Simulation summary

1. Sr2GaTaO6 in I4/m, #87: r2SCAN volume 12 Å³/atom [measured: volume 12.27 Å³/atom (298 K, diffraction)]
2. Cu2Sb-type MnAlGe in P4/nmm, #129: r2SCAN maximum magnetic moment on an individual atom 2.56 μB, saturation magnetization 0.62 T, absolute DOS spin polarization at EF 45 %, energetic preference for ferromagnetism over the lowest-lying alternative ordering 24 meV per magnetic atom [measured: ordered moment 1.7 μB (Cu2Sb type, for Mn, M(I) site), saturation magnetisation 0.369 T (tetragonal, single crystal, 298 K, magnetization curves)]
3. Al2WN4 in R-3, #148: r2SCAN bulk elastic modulus 175 GPa
4. Be3N2 in P63/mmc, carriers: electrons: PBEsol, with the gap widened to HSE06's optical dielectric constant ε∞ with the gap opened to match HSE06 4.4, ε_static (Eg widened to the HSE06 value) 18.2